| formula | symmetry | system | theory | remark | result | experimental value |
|---|---|---|---|---|---|---|
| monoclinic CsRbPb2STe2 | Cm, monoclinic | - | r2SCAN | - | avg. distance from Cs to its 2 NNs 3.597 Å; avg. distance from Rb to its 2 NNs 3.414 Å | - |
| tetragonal RbAgS | P4/nmm, tetragonal | - | PBEsol | - | formation energy from the elements -0.6 eV/atom | - |
| Ag2CuAl3 | Cmmm | - | rev-vdW-DF2 | doubtful: the pseudopotential, basis or grid may have caused an error | lowest zone-center optical phonon frequency (negative if imaginary) -126.1 cm^-1 | - |
| monoclinic In2SnGeS4 | P2/m, monoclinic | - | r2SCAN | - | formation energy from the elements -0.4 eV/atom | - |
| Ra2LaMoO6 | Fm-3m | -1% biaxial strain in the (001) plane | PBEsol | without LO-TO splitting | highest Γ-point phonon frequency 769 cm^-1 | - |
| rhombohedral ScHfP2 | R-3m, rhombohedral | - | PET-OMAD-S (machine-learned potential) | - | bulk modulus B0 126 GPa | - |
| monoclinic YWN3 | Pm, monoclinic | - | HSE06 | - | calculated minimum direct band gap 1.503 eV | - |
| hexagonal HfMoSi | P-62m, hexagonal | - | BEEF-vdW | - | formation energy from the elements -0.6 eV/atom | - |
| cubic TaRuAs | F-43m, cubic | - | PBEsol | doubtful | average high-frequency dielectric constant 19.95; orientationally averaged refractive index in the long-wavelength limit 4.466 | - |
| tetragonal Cs2SnI3Br | I4mm, tetragonal | - | DSH+SOC | - | calculated band gap Eg 1.4 eV | - |
| monoclinic CaBiBO4 | C2/m, monoclinic | - | HSE06 | - | calculated band gap Eg 4.8 eV | - |
| orthorhombic RbO2Cl | Cmcm, orthorhombic | +5.4% shear strain between [001] and [100] | r²SCAN+D4 | - | lowest zone-center optical phonon frequency (negative if imaginary) 21.34 cm^-1; average high-frequency dielectric constant 2.487; orientationally averaged refractive index in the long-wavelength limit 1.577 | - |
| BaLaZn3In | P3m1 | - | HSE06 | doubtful: the cell and its end members may not have kept one structure | mixing enthalpy with respect to P6/mmm BaLaZn4 and P6/mmm BaLaIn4 -34.16 meV per atom | - |
| rhombohedral Ca2Rh3In | R-3m, rhombohedral | - | PET-OMat-S (machine-learned potential) | - | volume per atom 20 A^3/atom | - |
| tetragonal LaCuGa2Al4 | P4/mmm, tetragonal | - | PBEsol | without LO-TO splitting | highest Γ-point phonon frequency 362 cm^-1 | - |
| monoclinic magnesium tantalate | C2/m, monoclinic | - | N12 | doubtful: the cells may differ in a second way, such as a distortion that only some of them made, so their differences needn't come from the stated change | calculated band gap Eg 4.5 eV | MgTa2O6 (P42/mnm): optical gap = 4.28 eV (at an unstated temperature, from the absorption edge in transmission, on a single crystal) |
| monoclinic Ag2VPO6 | C2/m, monoclinic | +2% biaxial strain in the (010) plane | HSE06 | - | calculated minimum direct band gap 3.476 eV | - |
| orthorhombic K2MgH3F | Immm, orthorhombic | - | r2SCAN | - | a-axis length 3.982 Å; lattice parameter b 4.058 Å; c 13.44 Å; mass density 1.904 g/cm3; ⟨dNN⟩ 2.220 Å; shortest bond length from F to its first coordination sphere 2.029 Å | - |
| tetragonal PbSiGe6 | I-4, tetragonal | +3% biaxial strain in the (001) plane | r²SCAN+SOC | - | volume per atom 25 A^3/atom | - |
| tetragonal MnNi2AuN | P4/mmm, tetragonal | - | r²SCAN+rVV10 | - | net magnetization 0.8 Bohr magnetons per atom | - |
| tetragonal Sr2MgNSb | P4/mmm, tetragonal | - | LDA | doubtful: the cell and its end members may not have kept one structure | mixing enthalpy with respect to Pm-3m Sr3NSb and Pm-3m Mg3NSb 15.15 meV per atom | - |
| perovskite potassium zinc fluoride | - | at 5 GPa | LDA | - | volume per atom 12 A^3/atom | KZnF3 (Pm-3m) at ambient pressure: volume = 13.29 Å³/atom (diffraction) |
| monoclinic Cs3KAu2P2 | Pm, monoclinic | - | PET-OMat-S+D3(BJ) (machine-learned potential) | - | volume per atom 33 A^3/atom | - |
| rhombohedral RbNa2LaI6 | R3, rhombohedral | - | r2SCAN | - | mass density 3.829 g/cm3; ⟨dNN⟩ 3.232 Å; a-axis length 8.275 Å; c 22.63 Å; ⟨d⟩ from the Rb site to its 6 NNs 3.665 Å | - |